Simulation summary

GGA-PBEsol predicts that FeF2 (iron difluoride) in C2/m (remark: not the ground state) has a formation enthalpy of -1.80 eV atom⁻¹. Measurements on FeF2 (P42/mnm) find a formation enthalpy of -705.8 kJ/mol (298.15 K). r²SCAN+D3(BJ)-ATM+SOC gives VTaB4(11-20) in P6/mmm (9.1 Å film) a vacuum work function of 4.95 eV. r²SCAN gives a Mn-on-Al substitution (Mn_{Al}) (next to 1 C and 3 N) in Al8C3N4 in R-3m (1 in 24) a ΔE_sub of 2.36 eV. SevenNet-l3i5 (machine-learned potential) gives Al4PbBaO8 in Pm a volume of 15.1 Å3/atom. r²SCAN+rVV10 predicts that NiCs2Po2(010) in Immm (4.2 Å film) (remark: doubtful: it includes the strain energy of another functional's geometry) has a surface energy of 0.47 J/m^2. vdW-DF2 gives a two-dimensional structure of PtHf3S8 a CBM depth below vacuum of 5.23 eV. EAM (force field) predicts that Cu2Ag in P-3m1 has a volume of 13.8 Å3/atom. r²SCAN predicts that a Cd-on-Sn substitution (Cd_{Sn}) in Sr2SnO4 (distrontium stannate) in Cmce (1 in 4) has a total spin moment per cell of 2 μB and a max. atomic spin moment m_s of 0.313 μB. r²SCAN+SOC predicts that neutral interstitial Ti (Ti_{i}) in WNb2TiC2 in Pm (24-atom cell, from the pure elements) (remark: doubtful: it includes the strain energy of another functional's geometry) has an energy of formation of 5.13 eV. r²SCAN gives BiNb4Zr4Sb3 in Amm2 a formation enthalpy of -0.54 eV atom⁻¹. GGA-PBEsol gives a Tl-on-Cd substitution (Tl_{Cd}) in chalcopyrite cadmium silicon diarsenide (1 in 8) a calculated HOMO-LUMO gap of 0.000 eV and a calculated maximum bandgap in the neighbourhood of the Fermi energy of 0.225 eV. Experiment gives undoped CdSiAs2 (I-42d) a band gap of 1.6 eV. DFT-LDA gives Ru3Hf3Ge2Si in P-62m (remark: doubtful: it includes the strain energy of another functional's geometry) a formation enthalpy of -0.88 eV atom⁻¹. r²SCAN predicts that the (010) surface of V2FePt3 in Cmmm (22.6 Å film) (remark: not the ground state; doubtful) has a D(E) averaged from about 0.2 eV below to about 0.2 eV above E_F of 0.790 states/eV per atom, a spin polarisation near the Fermi level of 13.41 % and a max. atomic spin moment m_s of 3.159 μB. GGA-PBEsol gives PtRbO6I(11-20) in P312 (7.8 Å film) a calculated bandgap of 0.39 eV. SCAN+rVV10 gives NiTi2As(100) in P2_1/m (9.3 Å film) a D(E) averaged from about 0.2 eV below to about 0.2 eV above E_F of 0.876 states/eV per atom. GGA-PBEsol gives Y2BiSbO8 in Cmmm an electron band mass of 0.28 m₀. HSE gives Bi2MnMgS4Cl2 in C2/m (remark: not the ground state) a volume of 23.2 Å3/atom. PBEsol+DMFT gives Fe2BaSi2(101) in I4/mmm (7.6 Å film) (remark: doubtful: the result may owe much to the strain of another method's geometry) a long-time d-shell moment in the paramagnet (maximum over sites) of 1.810 μB and a maximum short-time (τ = 0) d-shell moment of 2.258 μB. DFT-LDA predicts that a sheet of MgV2O2F8 in C2/m (1 layer) (remark: doubtful: it includes the strain energy of another functional's geometry) has a formation enthalpy of -3.13 eV atom⁻¹. r²SCAN+rVV10 gives Hf4NiAl in P4/mcc a D(E) averaged from about 0.4 eV below to about 0.4 eV above E_F of 1.107 states/eV per atom. r²SCAN0 gives a P-on-S substitution (P_{S}) (5-fold site) in AuLaS2 in Pbcm (1 in 16) a calculated HOMO-LUMO gap of 1.464 eV, a total spin moment per cell of 1 μB and a max. atomic spin moment m_s of 0.301 μB. HISS predicts that Ni7Pt5(001) in C2/m (5.5 Å film) (remark: doubtful: it includes the strain energy of another functional's geometry) has a surface energy of 1.84 J/m^2. HSE gives C substituting for N (site 1 of 4) in InAl3N4 in P21 (1 in 16) a ΔE_sub of 4.66 eV. HISS predicts that a S-on-O substitution (S_{O}) (site 2 of 3) in clinopyroxene magnesium metagermanate in C2/c (1 in 24) has a calculated maximum bandgap in the neighbourhood of the Fermi energy of 4.562 eV and a calculated HOMO-LUMO gap of 4.562 eV. Experiment gives undoped MgGeO3 (Pbca) an optical gap of 5.68 eV (polycrystal, 295 K, diffuse reflectance).